At the r2SCAN level, ZrGdN2 in R-3m, #166 shows a maximum local magnetic moment of 6.90 μB, a saturation magnetic polarisation J_s of 1.51 T, an unsigned degree of spin polarisation at E_F of 9 % and a ferromagnetic stabilization energy relative to the lowest competing magnetic order of 1.1 meV per magnetic atom.
In the lab, Ti3O5 (Cmcm) shows a volume of 10.77 Å³/atom (diffraction). According to r²SCAN+U, Ti3O5 in Cmc2_1, #36 has a volume of 11.8 Å³/atom.
According to r²SCAN+U, Ta2Ti2K4O11 in R-3m, #166 has a crystal density of 4.77 g cm⁻³ and an energy relative to the most stable decomposition products of 50 meV/atom.
According to r2SCAN, MgCaRb3SbO6 in C2, #5 has a crystal density of 4.92 g cm⁻³ and an atomisation energy per atom of 4.23 eV/atom.
According to r2SCAN, Na2FeC2O6 in R-3, #148 has a volume of 10.5 Å³/atom.
According to r2SCAN, TcK6As3O in P6_3mc, #186 has a crystal density of 2.94 g cm⁻³, an energy relative to the most stable decomposition products of 44 meV/atom, an atomisation energy per atom of 2.77 eV/atom and a DOS at the Fermi level of 0.35 per eV per atom.
At the PBE level, PtIn6Ga2O8 in Fm-3m shows a total magnetic moment per atom of 0.00 μB per atom.
At the r2SCAN level, Ni2ZrGa in R-3m shows a crystal density of 8.25 g cm⁻³, an atomisation energy per atom of 5.00 eV/atom and a DOS at the Fermi level of 0.63 per eV per atom.
According to r²SCAN+U, CsFeSe2O8 in P-3m1, #164 has a calculated band gap of 2.46 eV.
According to r²SCAN+rVV10, ordered Mg2.5Zn0.5As2 in P3m1, #156 has a volume of 20.4 Å³/atom.
At the r2SCAN level, CrMnSe2 in Pnnm, #58 shows a crystal density of 5.66 g cm⁻³, an energy relative to the most stable decomposition products of 51 meV/atom, an atomisation energy per atom of 3.73 eV/atom and a DOS at the Fermi level of 0.24 per eV per atom.
At the HSEsol level, AlMg2RbSe4 in Ama2, #40 shows a total magnetic moment per atom of 0.00 μB per atom.
According to r²SCAN+rVV10, CrSCl in P-3 has a formation energy from the elements of -1.28 eV/atom.
At the r2SCAN level, ScF3 in P-3m1, #164 shows a total magnetic moment per atom of 0.00 μB per atom.
At the HSE06 level, PtTl2Cl6 in Fm-3m, #225 shows a calculated smallest direct band-gap energy E_g,dir of 2.76 eV.
According to r2SCAN, Ge2AsP3 in Pnma has a calculated band gap of 1.54 eV.
At the r2SCAN level, SnZrRu2 in Fm-3m, #225 shows a crystal density of 10.27 g cm⁻³, an energy relative to the most stable decomposition products of -192 meV/atom and an atomisation energy per atom of 6.02 eV/atom.
According to r2SCAN, CrNa2F6 in P4_2/mnm, #136 has a splitting between majority- and minority-spin CBMs of 1.46 eV.
At the r2SCAN level, MgGd3H8 in Pm-3m, #221 shows a first-step weight loss due to H2 release of 0.40 %.
At the r²SCAN+U level, PrMoO3 in Pnma (remark: 4f levels left out) shows a calculated band gap of 2.96 eV.
According to r²SCAN+rVV10, NbOF3 in P-42_1m, #113 has a formation energy from the elements of -3.23 eV/atom.
At the r²SCAN+rVV10 level, Bi2PO4Cl3 in P2_1/m, #11 shows a formation energy from the elements of -1.71 eV/atom.
At the r2SCAN level, GdK3F6 in P2_1/c, #14 (remark: the magnetic order is undecided) shows a maximum local magnetic moment of 6.83 μB, a saturation magnetic polarisation J_s of 0.43 T and a ferromagnetic stabilization energy relative to the lowest competing magnetic order of 0.0 meV per magnetic atom.
At the PBE level, Cr3Al2Li5O10 in P-1, #2 shows a volume of 8.6 Å³/atom.